## MoSSe (space group P3m1, no. 156), +1.5% biaxial strain parallel to (0001)
PET-OMAD-S+D3(BJ) (machine-learned potential) results
volume: 17.8 Å³ per atom

## ThPtSn (space group F-43m, no. 216)
PBEsol results
volume: 25.5 Å³ per atom

## ScAlO3 (space group R3c, no. 161)
PBE results
volume: 10.1 Å³ per atom
experimental value: ScAlO3 (Pnma): volume = 9.30 Å³/atom (diffraction)

## Hf2ZrNbO8 (space group Amm2)
PBEsol results
volume: 10.8 Å³ per atom

## PbC3O8 (space group Cmmm, no. 65)
PBE results
volume: 10.4 Å³ per atom

## PdNi3Si4 (space group R3)
MACE-MPA-0 (machine-learned potential) results
volume: 11.9 Å³ per atom

## InAs (space group F-43m), at 3 GPa
PBEsol results
volume: 26.8 Å³ per atom
experimental value: InAs (F-43m) at ambient pressure: volume = 27.79 Å³/atom (diffraction)

## tetragonal BaTiO3 (space group P4mm, no. 99), +1.5% biaxial strain parallel to (100)
rigid-ion Morse (force field) results
remark: doubtful
volume: 13.0 Å³ per atom
experimental value: unstrained BaTiO3 (P4mm): volume = 12.85 Å³/atom (diffraction)

## GaAl5P6 (space group Cm, no. 8)
GFN1-xTB (tight binding) results
volume: 21.6 Å³ per atom

## cubic diamond (C), under an applied pressure of 1.5 GPa
PBEsol results
volume: 5.6 Å³ per atom
experimental value: C (Fd-3m) at ambient pressure: volume = 5.67 Å³/atom (313 K, diffraction)

## zinc blende CdTe
rev-vdW-DF2 results
volume: 36.2 Å³ per atom
experimental value: volume = 34.01 Å³/atom (diffraction)

## ZnSiO3 (space group C2/m, no. 12), +1% [010] uniaxial strain
PBE results
volume: 9.9 Å³ per atom
experimental value: unstrained ZnSiO3 (C2/c): volume = 11.05 Å³/atom (diffraction)

## ordered CdS0.5Te0.5 (space group P-4m2, no. 115), +1% biaxial strain parallel to (110)
PBE results
volume: 31.1 Å³ per atom

## Sb4GaVS10 (space group Cm)
PET-MAD-S 1.6 (machine-learned potential) results
volume: 24.9 Å³ per atom

## ScLuO3 (space group P3m1, no. 156), +2.4% biaxial strain parallel to (0001)
PBE results
volume: 12.3 Å³ per atom

## NaO (space group P-62m, no. 189)
PBE results
remark: doubtful: the cell isn't fully relaxed
volume: 13.1 Å³ per atom
experimental value: volume = 12.48 Å³/atom (diffraction)